We ran r2SCAN on Ru₆Ti₅Zr [Immm, No. 71] and found that its V/N is 14.9 A^3/atom.

When La7C2Bi3 [Cmmm] is calculated with r²SCAN+rVV10, the V/N is 28.9 A^3/atom.

We ran r²SCAN+U+rVV10 on CsMn2SbCl8 [R32] and found that its V/N is 28.4 A^3/atom.

When Sr2N2Cl [C2/c] is calculated with r2SCAN, the V/N is 20.0 A^3/atom.

We ran r²SCAN+rVV10 on CeCs₃Te₆U₂ [C2/m, No. 12] and found that its V/N is 41.7 A^3/atom.

We ran r2SCAN on AuMnZn [P6̄2m, No. 189] and found that its V/N is 15.9 A^3/atom.

We ran r²SCAN+U+rVV10 on I₄Mn₃O₄Sb₂ [Cmce, No. 64] and found that its V/N is 25.5 A^3/atom.

We ran r2SCAN on Ta₂TiW₅ [I4/mmm, No. 139] and found that its V/N is 16.3 A^3/atom.

When CrNb₄Ru₃ [P4/mmm, No. 123] is calculated with r2SCAN, the V/N is 15.5 A^3/atom.

We ran r2SCAN on BaLaAuSi3 [Fmmm] and found that its V/N is 24.1 A^3/atom.

We ran r2SCAN on BLiO₆Si₂ [Ibam, No. 72] and found that its V/N is 11.3 A^3/atom. In experiments on BLiO6Si2 (P21), the volume is 11.12 Å³/atom (diffraction).

We ran r2SCAN on SrMg2Ag2 [I4/mmm] and found that its V/N is 24.9 A^3/atom.

When Tl3InV2F9 [C2/m] is calculated with r²SCAN+U, the V/N is 16.7 A^3/atom.

When Br₈H₂TeTl [P1̄, No. 2] is calculated with r²SCAN+rVV10, the V/N is 30.1 A^3/atom.

When Br₈Cs₂HgPb₃ [R3m, No. 160] is calculated with r²SCAN+rVV10, the V/N is 43.4 A^3/atom.

We ran r2SCAN on CuNbP₂ [Pnma, No. 62] and found that its V/N is 14.5 A^3/atom.